Simulation summary

Crystal & Symmetry & System & Theory & Result & measured \\
\hline
ZrIrBe & P-62m & - & r²SCAN & density ρ 11.23 g/cm^3; E$_{compound}$ − E$_{competing}$ phases -73 meV atom⁻¹; cohesive energy (E$_{coh}$) 6.38 eV per atom; DOS at E$_F$ 0.45 per eV per atom & - \\
yttrium nickelate (YNiO$_3$) & Pnma & - & r²SCAN & largest site-resolved magnetic moment 0.94 μB; saturation magnetisation μ_0M_s 0.22 T; magnitude of the spin polarization at the Fermi level 100 %; energy change from FM to the most stable non-FM ordering 43 meV per magnetic atom & YNiO3 (monoclinic distorted perovskite, insulating state, P21/c): ordered moment 1.4 μB (powder, for Ni) \\
Ni$_3$Co$_3$S$_8$ & R-3m & - & r²SCAN & total magnetic moment per atom 0.2 μ_B/atom & - \\
Rb2CoFeO4 & Pc & element: Co & PBEsol+U+V & average linear-response Hubbard U 7.21 eV; metal–ligand Hubbard ⟨V⟩ (LR) 1.71 eV; d-projected weight at the valence-band maximum (VBM) within PBEsol+U+V 20 % & - \\